SevenNet-l3i5+D3(BJ) (machine-learned potential) gives AlSe (C2/m, no. 12) a volume per atom of 25 Å³/atom.
r²SCAN predicts that RuCoIrNiSi8 (P2/m) has a volume per atom of 14 Å³/atom.
SevenNet-l3i5 (machine-learned potential) predicts that Al₁₀GaInAs₁₂ (Amm2, no. 38) has a volume per atom of 24 Å³/atom.
SevenNet-0 (machine-learned potential) predicts that Cu₂SrO₃ (Pmmn, no. 59) has a volume per atom of 14 Å³/atom.
PBEsol gives Mg₄S₂TeSe (Pm, no. 6) a volume per atom of 26 Å³/atom.
PBE gives AlGaSe₃ (R32, no. 155) a volume per atom of 22 Å³/atom.
PBE gives ordered PtGe₀.₅Si₀.₅ (P2₁/m, no. 11) a volume per atom of 16 Å³/atom.
PBE gives BaCoNiAs2 (I-4m2) a volume per atom of 20 Å³/atom.
PBEsol predicts that PbSiGe₂ (R3m, no. 160) has a volume per atom of 26 Å³/atom.
PBEsol predicts that GaInTe₅ (I4̄, no. 82) has a volume per atom of 32 Å³/atom.
PET-OMAD-S (machine-learned potential) predicts that A15 V3As (Pm-3n) has a volume per atom of 13 Å³/atom.
PBEsol predicts that SnTiCdZnO₆ (R3, no. 146) has a volume per atom of 12 Å³/atom.
PBEsol gives Ag₆InLiO₄ (R3̄m, no. 166) a volume per atom of 18 Å³/atom.
SevenNet-l3i5 (machine-learned potential) gives ordered Ta₀.₅Nb₀.₅N (Imm2, no. 44) a volume per atom of 11 Å³/atom.
PET-MAD-S 1.6 (machine-learned potential) predicts that Sr2Cl2BrI (R3m) has a volume per atom of 34 Å³/atom.
PBEsol gives In4As3Sb (P-43m) a volume per atom of 30 Å³/atom.
PET-MAD-S 1.6 (machine-learned potential) gives cubic perovskite ZnCsF₃ a volume per atom of 15 Å³/atom.
PW91 gives Zn3CdTe4 (P-43m) a volume per atom of 31 Å³/atom.
PBEsol gives Ta₃ZrC₄ (Pm3̄m, no. 221) a volume per atom of 11 Å³/atom.
PBEsol gives TlMg₂Ba (Fm3̄m, no. 225) a volume per atom of 28 Å³/atom.
rVV10 gives Sc₂Ge₂SeS₄ (P3m1, no. 156) a volume per atom of 22 Å³/atom.
r²SCAN gives Al (I4/mmm, no. 139) a volume per atom of 16 Å³/atom. In experiments on Al (Fm-3m), the volume is 16.41 Å³/atom (diffraction).
PET-MAD-S 1.6 (machine-learned potential) gives Ba₂K₅Sb₃ (I4/mmm, no. 139) a volume per atom of 44 Å³/atom.
PBEsol gives CoNiCu (P3m1) a volume per atom of 11 Å³/atom.
PBEsol predicts that SnCdSi₂O₆ (C2/c, no. 15) has a volume per atom of 13 Å³/atom.
LDA predicts that Pb₂Cs₂Cl₃Br₃ (Pmmm, no. 47) has a volume per atom of 36 Å³/atom.
PBEsol gives collapsed tetragonal Fe₂CaAs₂ (I4/mmm, no. 139) a volume per atom of 16 Å³/atom.
PBE predicts that TaN (P63/mmc) has a volume per atom of 11 Å³/atom. Measurements on it find a volume of 9.89 Å³/atom (diffraction).
PBE predicts that ordered Sc₀.₅Al₀.₅N (R3̄m, no. 166) has a volume per atom of 10 Å³/atom.
r²SCAN predicts that In₃YN₄ (Pm3̄m, no. 221) has a volume per atom of 13 Å³/atom.
EAM (force field) gives Cu₆PtPd (Fm3̄m, no. 225) a volume per atom of 12 Å³/atom.
PBEsol gives cubic PbF₂ a volume per atom of 17 Å³/atom. Experiment gives it a volume of 18.02 Å³/atom (diffraction).